Calculated properties

Compound, Space group, Case, Method, Average volume per atom [Å³ per atom], expt.
HfZr2TiSi4, Pmm2, at 3 GPa, DFT (r2SCAN), 16.8, -
InOCl, Fddd, -, SevenNet-0+D3(BJ) (machine-learned potential), 16.2, -
ordered AlP₀.₅Sb₀.₅, P4̄m2, -, DFT (PBE), 25.2, -
CdCu₂, I4/mmm, -, DFT (r2SCAN), 14.3, -
B₂NP, Amm2, at 3 GPa, rVV10, 11.9, -
SrZn₂Sb₂, P3̄m1, -1.5% uniaxial strain along [11-20], DFT (PBEsol), 26.3, unstrained SrZn2Sb2 (P-3m1): volume 27.06 Å³/atom (diffraction)
tetragonal WO3, P4/ncc, -, DFT (r2SCAN), 13.6, volume 13.74 Å³/atom (diffraction)
Rb₄CuPBr₃, P6̄m2, at 1 GPa, MACE-MPA-0 (machine-learned potential), 39.7, -